First-principles data

monteponite (cadmium oxide), biaxial ε∥ = +2%, (001) plane
functional: HSE06 hybrid DFT
E_strain: 5.822 meV/atom
half-trace of the in-plane stress tensor (compression negative): 3.394 GPa

ZnPt3V2 in No. 123, biaxial ε∥ = -1.6%, (110) plane
functional: DFT (PBEsol)
DOS within ~0.2 eV of EF: 0.590 states/eV per atom
E_strain: 8.324 meV/atom
half-trace of the in-plane stress tensor (compression negative): -5.774 GPa

post-perovskite gallium oxide, using the Mn2O3 cell parameters
functional: AM05
calculated smallest valence-to-conduction band gap at the same k-point: 1.073 eV
measured: unstrained Ga2O3 (β, C2/m): smallest direct gap 4.9 eV (ARPES)

Fe4LuBaO7 in No. 82
functional: DFT (PBEsol)
calculated band-gap energy: 0.00 eV

Pd2Ru3Sc6 in No. 71
functional: HSE06 hybrid DFT
DOS within ~0.4 eV of EF: 0.406 states/eV per atom
Hill-averaged shear modulus GH: 44.50 GPa
Young's modulus E in the Hill approximation: 119.1 GPa
Poisson's ratio (Voigt–Reuss–Hill average): 0.339
longitudinal acoustic velocity (polycrystalline average): 5.259 km/s
aggregate shear-wave velocity VS: 2.598 km/s

Cd2PbSSe2 in No. 8, using the HgCd2SSe2 cell parameters
functional: optB86b-vdW
mh* (harmonic average over directions): 0.873 m_e

C11H7AuIN in No. 2
functional: HSE03
calculated smallest valence-to-conduction band gap at the same k-point: 3.252 eV

ZrCu2S3 in No. 9
functional: PET-OMAD-S (machine-learned potential)
volume: 19.2 A^3/atom

scandium phosphide in No. 194, input structure: wurtzite (B4)
functional: r2SCAN meta-GGA
density: 2.725 g/cm³
average nearest-neighbour interatomic distance: 2.606 angstrom
lattice parameter a: 4.513 angstrom
unit-cell edge length c: 5.245 angstrom
closest interatomic contact involving scandium: 2.606 angstrom
measured: ScP (NaCl type, Fm-3m): density 3.365 g/cm³ (powder, x-ray density)

Al2RuTi in No. 216, biaxially strained by +2.25% in the (111) plane, cell otherwise fixed
functional: MVS
conduction-band effective mass: 0.46 m_e

In2Al4P3Sb3 in P3m1, -2% biaxial strain in the (0001) plane
functional: SCAN0
calculated smallest valence-to-conduction band gap at the same k-point: 1.049 eV

Mg2Hg3Zn2Te7 in R3m
functional: SevenNet-0+D3(BJ) (machine-learned potential)
K0: 41 GPa

ZrPtS3Se in Pm
functional: r2SCAN+rVV10
calculated smallest valence-to-conduction band gap at the same k-point: 1.033 eV

Al5SiS4 in I4/m, at 12 GPa
functional: HSE06 hybrid DFT
DOS within ~0.2 eV of EF: 0.221 states/eV per atom

C4Br6 in No. 12
functional: HSE06+D3(BJ)
calculated band-gap energy: 4.45 eV

GaRhLa in No. 189
functional: OFR2
DOS within ~0.2 eV of EF: 0.834 states/eV per atom

Cd4Ni3 in No. 166
functional: MACE-MPA-0 (machine-learned potential)
formation energy from the elements: 0.20 eV atom⁻¹

MgCd4S4Te in No. 44
functional: DFT (PBEsol)
density: 4.663 g/cm³
average nearest-neighbour interatomic distance: 2.539 angstrom
lattice parameter a: 4.224 angstrom
lattice constant b: 4.224 angstrom
unit-cell edge length c: 29.13 angstrom
mean bond length between the Mg site and its 4 nearest neighbours: 2.462 angstrom

Ga3Al2N4Sb in Cm
functional: HSE06 hybrid DFT
calculated band-gap energy: 0.00 eV

potassium manganese fluoride in No. 140, under uniaxial strain of -1.5% in the [001] direction
functional: HSE06 hybrid DFT
remark: not the ground state
maximum local spin moment: 4.650 Bohr magnetons
measured: KMnF3 (Pnma): ordered moment 4.8 μB (for Mn, give or take 0.2, at 10 K, by neutron diffraction, on a powder)

Fe2MnSi3 in No. 65
functional: PET-OMat-S (machine-learned potential)
remark: without LO-TO splitting
top zone-centre optical mode: 444 1/cm

BiCaCs in No. 129, at 3 GPa
functional: SG4
volume: 38.6 A^3/atom

GaCo2Ge in No. 225, under uniaxial strain of +2.25% in the [111] direction
functional: PBEsol+DMFT
long-time d-shell moment in the paramagnet (maximum over sites): 0.344 Bohr magnetons
maximum short-time (τ = 0) d-shell moment: 1.374 Bohr magnetons
quasiparticle mass enhancement 1/Z: 1.658

Sr3PtIn3Sn2 in P-62m, +1% uniaxial strain along [0001]
functional: r2SCAN meta-GGA
DOS within ~0.2 eV of EF: 0.371 states/eV per atom

Pt4Pd in No. 12
functional: r2SCAN meta-GGA
min. Pd–1NN distance: 2.771 angstrom
longest Pd–neighbour distance in the first coordination sphere: 2.795 angstrom

AgNi in No. 51
functional: PBEsol+DMFT
calculated band-gap energy: 0.00 eV

Nb2SbO7F in Cmmm
functional: SevenNet-l3i5 (machine-learned potential)
minimum optical phonon frequency ω_min at the Γ point (imaginary modes negative): -189.7 1/cm

Sn4Co6ZrSi2 in No. 187, using the ZrCo6Ge4Si2 cell parameters
functional: DFT (PBEsol)
DOS within ~0.4 eV of EF: 0.680 states/eV per atom

VZnInF6 in No. 149, ferromagnetic (0001) sheets with alternating magnetization
functional: DFT (PBEsol)
volume: 15.9 A^3/atom

GaCoSc2 in No. 123
functional: MACE-MPA-0 (machine-learned potential)
formation energy from the elements: -0.50 eV atom⁻¹

HfCaN2 in No. 166, R-3m-type ordering
functional: r2SCANh
calculated band-gap energy: 1.50 eV

Ga3B3As4Bi2 in No. 156, using the Ga3B3As4Sb2 cell parameters
functional: DFT-LDA
calculated band-gap energy: 0.00 eV